DFT results

HfCrCuSe4 [P2/m], +1% uniaxial strain along [001] by PBEsol -> largest spin moment on one atom 2.812 μB, energy relative to the unstrained cell 0.424 meV/atom, uniaxial stress, positive in tension 0.740 GPa
HfMnO2Br2 [Pmm2], +1.2% uniaxial strain along [010] by vdW-DF-C09 -> largest spin moment on one atom 4.483 μB
Cr2MgTe4 [Fd-3m], at 5 GPa by WC -> largest spin moment on one atom 2.795 μB
Mn3Na2K2O6 [P-1] by PBE+U -> largest spin moment on one atom 3.740 μB
Co2TiWO8 [Amm2], on the lattice of Co2ZrWO8 by r2SCAN+rVV10 -> largest spin moment on one atom 2.810 μB
Ni2CuO4 [Fd-3m] by WC -> largest spin moment on one atom 0.340 μB
perovskite yttrium chromite, -2% biaxial strain in the (100) plane by PBEsol (remark: not the ground state) -> largest spin moment on one atom 2.970 μB [measured: YCrO3 (Pnma): ordered moment 2.45 μB (for Cr, at 12 K, by neutron diffraction, on a powder)]
Cr3BiF12 [Im-3m] by r2SCAN -> largest spin moment on one atom 2.870 μB
ilmenite-type manganese metastannate [R-3] by SCAN -> largest spin moment on one atom 4.508 μB
orthorhombic perovskite calcium manganite, spins alternating (001) planes by mBJ -> largest spin moment on one atom 2.482 μB [measured: CaMnO3 (Pnma): ordered moment 2.6 μB (for Mn)]
Co3MnLi4O8 [R-3m], -2% biaxial strain in the (0001) plane by HSE06 -> largest spin moment on one atom 1.920 μB
FeCu3Na4F12 [Amm2] by r2SCAN -> largest spin moment on one atom 4.230 μB
EuH2 (europium(II) hydride) [Pnma], +0.75% biaxial strain in the (001) plane by SCAN -> largest spin moment on one atom 6.616 μB
Mn4Lu2Ba2O11 [Cmmm] by PBE+U -> largest spin moment on one atom 3.850 μB
Cs2Na4Ni2O5 [P42/mnm] by PBE+U -> largest spin moment on one atom 1.580 μB
Fe4LaSr2O8 [Cmmm] by PBE+U -> largest spin moment on one atom 4.060 μB
normal spinel cobalt gallate by rSCAN -> largest spin moment on one atom 2.556 μB
Cs6Cr2O7 [P21/c] by r2SCAN -> largest spin moment on one atom 1.800 μB
In2Fe2Ba4O9 [Fmmm] by r2SCAN -> largest spin moment on one atom 3.470 μB
Gd2O2S (gadolinium oxysulfide) [I4/mmm] by WC -> largest spin moment on one atom 6.880 μB [measured: Gd2O2S (P-3m1): ordered moment 6.78 μB (powder, for Gd, 1.8 K, magnetisation plateau above 12 T)]
gamma-cobalt orthosilicate, spins alternating (001) planes by PBEsol -> largest spin moment on one atom 2.488 μB [measured: Co2SiO4 (orthorhombic, Pnma): ordered moment 3.3 μB (for Co, 4.2 K)]
NbFeSn2O6 [P4/mmm], at 6 GPa by PBEsol (remark: doubtful) -> largest spin moment on one atom 2.177 μB
VSr2O3F [P4/nmm] by r2SCAN -> largest spin moment on one atom 1.830 μB
MnMgSeTe [Pmm2] by PBE0 -> largest spin moment on one atom 4.464 μB